delafossite silver indium oxide, Cr_In, 1 out of 7
functional: HSE06
calculated widest gap in the density of states around EF: 1.818 eV
calculated electronic gap between occupied and empty levels: 1.818 eV
total magnetic moment per cell: 3 Bohr magnetons
largest local magnetic moment (spin contribution): 2.902 Bohr magnetons
measured: undoped AgInO2 (3-layer polytype, R-3m): band gap 2.05 eV (powder, diffuse reflectance)

calcium magnesium nitride (CaMg₂N₂) [P3̄m1, trigonal], Ge_N, 1 out of 18
functional: HSE06
calculated widest gap in the density of states around EF: 1.579 eV
calculated electronic gap between occupied and empty levels: 0.000 eV
total magnetic moment per cell: 1 Bohr magnetons
largest local magnetic moment (spin contribution): 0.292 Bohr magnetons
measured: undoped CaMg2N2 (trigonal P-3m1): band gap 3.2 eV (powder, 300 K, diffuse reflectance)

In₂Al₅As₆Sb [Cm, monoclinic], Pb_Al (site 1 of 5), 1 out of 10
functional: HSE06
calculated widest gap in the density of states around EF: 0.598 eV
calculated electronic gap between occupied and empty levels: 0.000 eV

post-perovskite NaZnF3 [Cmcm]
functional: r2SCAN
calculated widest gap in the density of states around EF: 4.977 eV
calculated electronic gap between occupied and empty levels: 4.977 eV

Ga₇AlSe₅S₃ [P3m1, trigonal]
functional: HISS
calculated widest gap in the density of states around EF: 2.243 eV
calculated electronic gap between occupied and empty levels: 2.243 eV

chalcopyrite ZnSiAs2 [I-42d]
functional: PBEsol
calculated widest gap in the density of states around EF: 1.010 eV
calculated electronic gap between occupied and empty levels: 1.010 eV
measured: band gap 1.7 eV

ScNiF₅ [C2/c, monoclinic]
functional: HSE06
remark: not the ground state
calculated widest gap in the density of states around EF: 6.054 eV
calculated electronic gap between occupied and empty levels: 6.054 eV
largest local magnetic moment (spin contribution): 1.801 Bohr magnetons

LaTeO₄F [C2/m, monoclinic], neutral V_O (site 3 of 3), supercell of 28 atoms
functional: HSE06
calculated widest gap in the density of states around EF: 4.132 eV
calculated electronic gap between occupied and empty levels: 4.132 eV

LuBiO₄ [C2/c, monoclinic], neutral Heᵢ, supercell of 24 atoms
functional: PBEsol
calculated widest gap in the density of states around EF: 3.026 eV
calculated electronic gap between occupied and empty levels: 0.572 eV

barium titanium oxide (BaTiO₃) [C222₁, orthorhombic], Ca_Ba (site 1 of 2), 1 out of 6
functional: HSE06
calculated widest gap in the density of states around EF: 3.797 eV
calculated electronic gap between occupied and empty levels: 3.797 eV
measured: undoped BaTiO3 (P4mm): band gap 3.1 eV (single crystal)

KIrS2 [R-3m], neutral S interstitial, 28-atom cell
functional: GW (G0W0 from r²SCAN)
calculated widest gap in the density of states around EF: 2.208 eV
calculated electronic gap between occupied and empty levels: 2.208 eV

KAl₂NbO₆ [C2/c, monoclinic], neutral V_O (site 2 of 3), supercell of 40 atoms
functional: AM05
calculated widest gap in the density of states around EF: 2.314 eV
calculated electronic gap between occupied and empty levels: 1.769 eV

Ag2CdSiS4 [Pmn21], Cu substituting for Cd, 1 in 4
functional: LDA
calculated widest gap in the density of states around EF: 0.880 eV
calculated electronic gap between occupied and empty levels: 0.000 eV
measured: undoped Ag2CdSiS4 (Pmn21): band gap 2.56 eV (powder, diffuse reflectance)

SrAl4O7 [C2/c]
functional: PBEsol+D3
calculated widest gap in the density of states around EF: 3.863 eV
calculated electronic gap between occupied and empty levels: 3.863 eV
measured: SrAl4O7 (C2/c): optical gap 5.11 eV (powder, doped with 15% Dy3+, combustion synthesis, UV absorption)

ZnAs2F12 [P-1], Br substituting for F (site 6 of 6), 1 in 36
functional: HSE06+D3(BJ)
calculated widest gap in the density of states around EF: 3.347 eV
calculated electronic gap between occupied and empty levels: 3.347 eV

chalcopyrite-type zinc germanium diphosphide, Se_Ge, doped with 6.25% selenium
functional: DD-r²SCANH
calculated widest gap in the density of states around EF: 1.206 eV
calculated electronic gap between occupied and empty levels: 1.206 eV
measured: undoped ZnGeP2 (I-42d): band gap 2.1 eV (single crystal, 300 K)

TaNb₃O₁₀ [P1, triclinic], S_O (site 2 of 10), 1 out of 20
functional: HISS
calculated widest gap in the density of states around EF: 3.002 eV
calculated electronic gap between occupied and empty levels: 3.002 eV

Bi₂Si₃O₉ [P6₃/m, hexagonal], Rh_Si, 1 out of 6
functional: HSE06
calculated widest gap in the density of states around EF: 2.397 eV
calculated electronic gap between occupied and empty levels: 2.397 eV
total magnetic moment per cell: 1 Bohr magnetons
largest local magnetic moment (spin contribution): 0.513 Bohr magnetons

rhombohedral lanthanum gallium oxide
functional: PBE0
calculated widest gap in the density of states around EF: 6.241 eV
calculated electronic gap between occupied and empty levels: 6.241 eV
measured: LaGaO3 (orthorhombic perovskite, Pnma): band gap 4.4 eV

BaYSe₂F [P4/mmm, tetragonal], In_Y, 1 out of 8
functional: r²SCAN+D3(BJ)+SOC
calculated widest gap in the density of states around EF: 1.867 eV
calculated electronic gap between occupied and empty levels: 1.867 eV

palmierite-type barium orthovanadate
functional: DD-r²SCANH
calculated widest gap in the density of states around EF: 6.801 eV
calculated electronic gap between occupied and empty levels: 6.801 eV
measured: optical gap 4.0 eV (rhombohedral, fundamental absorption boundary, optical absorption)

InAlBP₃ [P3m1, trigonal], As_P (next to 1 B), 1 out of 27
functional: HSE06
calculated widest gap in the density of states around EF: 1.055 eV
calculated electronic gap between occupied and empty levels: 1.055 eV

Na3POS3 [Cmc21]
functional: revPBE0
calculated widest gap in the density of states around EF: 4.911 eV
calculated electronic gap between occupied and empty levels: 4.911 eV

MgAl₂Se₄ [I4̄, tetragonal], neutral V_Se, supercell of 56 atoms
functional: r²SCAN+D4
calculated widest gap in the density of states around EF: 2.811 eV
calculated electronic gap between occupied and empty levels: 2.811 eV

PbCd₃Se₂Te₂ [Pm, monoclinic], neutral V_Cd (site 1 of 3), supercell of 32 atoms
functional: HSE06
calculated widest gap in the density of states around EF: 1.194 eV
calculated electronic gap between occupied and empty levels: 1.194 eV

zinc-blende SiGe
functional: DD-RSH-CAM
calculated widest gap in the density of states around EF: 1.039 eV
calculated electronic gap between occupied and empty levels: 1.039 eV
measured: Si0.5Ge0.5 (alloy, amorphous): optical gap 1.45 eV (film, hydrogenated a-Si,Ge:H, about 50 at.% Ge, glow discharge, Tauc plot)

Pd₂GeO₆, 2D sheet
functional: HSE06
calculated widest gap in the density of states around EF: 3.370 eV
calculated electronic gap between occupied and empty levels: 3.370 eV

tetragonal zircon bismuth orthovanadate [I4₁/amd, tetragonal], Br_O, 1 out of 24
functional: HSE06
calculated widest gap in the density of states around EF: 2.527 eV
calculated electronic gap between occupied and empty levels: 2.527 eV
total magnetic moment per cell: 1 Bohr magnetons
largest local magnetic moment (spin contribution): 0.725 Bohr magnetons

CaAl2O4 [P21/m], Ga substituting for Ca, 1 in 4
functional: DD-PBE0
remark: doubtful
calculated widest gap in the density of states around EF: 2.838 eV

magnesium aluminium oxide spinel [Fd3̄m, cubic], Hg_Al, 1 out of 16
functional: HSE06
remark: doubtful: the k-mesh, or the interpolation on it, may be too coarse
calculated widest gap in the density of states around EF: 4.049 eV
calculated electronic gap between occupied and empty levels: 0.437 eV

UNiO₄ [Imma, orthorhombic], neutral V_Ni, supercell of 24 atoms
functional: r2SCAN
remark: doubtful: the moment doesn't fit the electron count, so bands are partly filled on this k-mesh
calculated widest gap in the density of states around EF: 0.229 eV
calculated electronic gap between occupied and empty levels: 0.000 eV

GaPSe₄ [P1̄, triclinic], S_Se (site 2 of 4), 1 out of 24
functional: HSE06+D3(BJ)
calculated widest gap in the density of states around EF: 2.036 eV
calculated electronic gap between occupied and empty levels: 2.036 eV